Computed values

1. InGa2P2Sb in Imm2, on the lattice of InGa2As2Sb: DFT-PBEsol incompressibility 43 GPa
2. Pb2FeTaO6 in Fm-3m, +3% uniaxial strain along [111], other dimensions held: DFT-PBEsol (remark: not the ground state) theoretical band gap 0.15 eV
3. Ni₅In₄Sn in Cm, lattice fixed to that of Cu₅In₄Sn: rSCAN DOS within ~0.2 eV of E_F 0.708 states/eV per atom
4. La₂Mn₂O₇ in Cmc2₁: PBE+U ΔH_f -2.81 eV atom⁻¹
5. SnSi₃C₄ in P4̄3m, -1.2% [111] uniaxial strain: GFN1-xTB (tight binding) elastic strain energy 1.888 meV per atom, applied uniaxial stress (σ > 0 for tension) -4.341 GPa
6. Ba₂BiTaO₆ in Pmm2, +3% [001] uniaxial strain: HSE06@PBE theoretical E_g^dir 3.422 eV [experiment: Ba2BiTaO6 (R-3): band gap = 3.2 eV (film, 40 nm, optical absorption)]
7. InS in Fm3̄m: DFT-PBEsol longitudinal wave velocity of the polycrystalline aggregate 3.956 km s⁻¹, shear sound speed (polycrystalline) 1.627 km s⁻¹, Debye temperature Θ_D from the average sound velocity 196.4 K
8. In₄Al₂P₃As₃ in Pmm2, -3% equibiaxial strain in (001): AM05 theoretical E_g^dir 0.707 eV
9. MgTiGeO5 in Amm2: SevenNet-l3i5 (machine-learned potential) ΔH_f -2.41 eV atom⁻¹
10. TaW in Cmmm, -1.2% equibiaxial strain in (100): DFT-PBEsol longest center-to-vertex distance in the Ta coordination polyhedron 2.782 Å, out-of-plane strain ε_⊥ for the (100) orientation 1.292 %
11. Pt₂Zn₃ in P6₃/mmc, lattice fixed to that of Pt₂Sn₃: PET-OMat-S (machine-learned potential) G_Hill 15.47 GPa, aggregate Young's modulus Y (VRH) 38.05 GPa, C11 42.89 GPa, C12 5.50 GPa, C13 10.87 GPa, C33 82.57 GPa
12. TiTa in Cmmm, +2% equibiaxial strain in (001): EAM (force field) (remark: without LO-TO splitting) highest-frequency Γ mode without LO–TO splitting 244 cm⁻¹
13. K₄SnS₄ in P4̄3m, +1.5% biaxial (001) strain at constant perpendicular cell length: RPBE theoretical E_g^dir 1.876 eV
14. sapphire (Al₂O₃), 15 GPa: DFT-PBE theoretical E_g^dir 6.498 eV [experiment: Al2O3 (α, R-3c) at ambient pressure: band gap = 8.8 eV (direct)]
15. PtPd₅Si₃ in Amm2, uniaxially strained by +2.25% along [001], zero transverse strain: DFT-PBE theoretical band gap 0.00 eV
16. SnGeO₂ in P4/nmm, +1.5% equibiaxial strain in (001): DFT (LDA) lowest zone-center optical phonon frequency (negative if imaginary) -42.38 cm⁻¹
17. NaLi2CuO2 in I4mm: DFT (LDA) theoretical band gap 2.42 eV
18. Pd₂CuSn in P6̄m2, lattice fixed to that of Au₂CuSn: DFT-PBEsol DOS within ~0.2 eV of E_F 0.564 states/eV per atom, mean Fermi speed 5.311 10⁵ m/s
19. Al₂PAs in P3m1, +1.5% biaxial (0001) strain at constant perpendicular cell length: MACE-MPA-0+D3(BJ) (machine-learned potential) elastic strain energy 6.569 meV per atom, average in-plane stress (tensile positive) 3.187 GPa
20. BaCr₂Si₂O₈ in P3̄m1: DFT-r2SCAN net magnetization 0.00 μ_B/atom
21. NiAs-type MoN in P63/mmc: RPBE (remark: doubtful: the k-mesh, or the interpolation on it, may be too coarse) DOS within ~0.2 eV of E_F 0.476 states/eV per atom, mean Fermi speed 6.842 10⁵ m/s
22. Cd₃ZnS₃Se in R3m: PET-OMat-S+D3(BJ) (machine-learned potential) incompressibility 60 GPa
23. Sb₂PI in P3m1: DFT (LDA) DOS within ~0.4 eV of E_F 0.441 states/eV per atom
24. PdNi₂ in Immm: DFT-PBEsol ρ_calc 10.41 g/cm^3, average nearest-neighbor distance 2.512 Å, lattice parameter along the a axis 2.609 Å, unit cell dimension b 3.519 Å, cell parameter along the c axis 7.776 Å, average Pd-site bond length (12 nearest neighbors) 2.572 Å
25. VRu₂IrO₈ in Imm2, 10 GPa: AM05+U DOS within ~0.4 eV of E_F 0.482 states/eV per atom
26. ScAlN2 in P4/mmm: GW (G0W0@PBE) theoretical band gap 1.92 eV
27. SnPbSeTe in R3m: DFT (LDA) ΔH_f -0.37 eV atom⁻¹
28. ReFe₂Si in Fm3̄m: DFT-r2SCAN theoretical band gap 0.00 eV
29. Li₈PtO₆ in R3̄: PET-OMat-S (machine-learned potential) mean atomic volume 8.7 A^3/atom
30. Na₂Nb₃S₆ in R32, +2% [0001] uniaxial strain: DFT-PBEsol mean atomic volume 19.2 A^3/atom
31. Te-I, +1% equibiaxial strain in (0001): DFT-PBE (remark: doubtful: the gap is so narrow that the bands may be inverted) electron effective mass 0.06 mₑ [experiment: unstrained Te (P3121): electron mass = 0.08 m_e]
32. AgCuIn₂ in Pmm2, 8 GPa: DFT-r2SCAN mean atomic volume 17.6 A^3/atom